Computed values

## La2ScCl9 (space group P63)
hybrid DFT (HSE06) results
computed minimum direct band gap: 5.54 eV
D_calc: 2.89 g/cm^3

## LaYS4 (space group P21)
hybrid DFT (HSE06) results
computed minimum direct band gap: 1.79 eV

## KCuS (space group P4/nmm)
hybrid DFT (HSE06) results
computed minimum direct band gap: 1.82 eV

## AgBiCr2O8 (space group I-4)
DFT-PBE results
computed minimum direct band gap: 1.39 eV

## MnTiO4 (space group I41md)
r2SCAN+U results
computed minimum direct band gap: 1.39 eV

## MgCdFe2S5 (space group P3m1)
DFT (r2SCAN) results
computed minimum direct band gap: 0.69 eV

## VO (vanadium monoxide) (space group P63/mmc)
r2SCANh results
computed minimum direct band gap: 3.17 eV
D_calc: 5.67 g/cm^3
expt.: VO (Fm-3m): density 5.76 g/cm³ (288 to 298 K)

## RbSbS2 (space group P-1)
hybrid DFT (HSE06) results
computed minimum direct band gap: 2.72 eV

## Hf2ZrO6 (space group Pmn21)
hybrid DFT (HSE06) results
computed minimum direct band gap: 5.55 eV

## Mg2SiS4 (space group I-4)
hybrid DFT (HSE06) results
computed minimum direct band gap: 4.28 eV

## MnBe2P2 (space group Ibam)
r2SCAN+rVV10 results
computed minimum direct band gap: 0.96 eV

## BaCu2SnS4 (CBTS) (space group Ama2)
hybrid DFT (HSE06) results
computed minimum direct band gap: 2.03 eV
expt.: BaCu2SnS4 (trigonal, P31): band gap 1.96 eV

## NiWO4 (space group P2/c)
DFT (r2SCAN) results
computed minimum direct band gap: 2.16 eV
expt.: NiWO4 (P2/c): smallest direct gap 3.0 eV (nanostructure, UV-Vis-NIR absorbance)

## LaNiReO6 (space group P21/m)
r2SCAN+U results
computed minimum direct band gap: 2.40 eV

## NaTaSe2 (space group P-6m2)
hybrid DFT (HSE06) results
computed minimum direct band gap: 1.67 eV

## K2Nb3Tc3Te6 (space group P-6)
hybrid DFT (HSE06) results
computed minimum direct band gap: 1.05 eV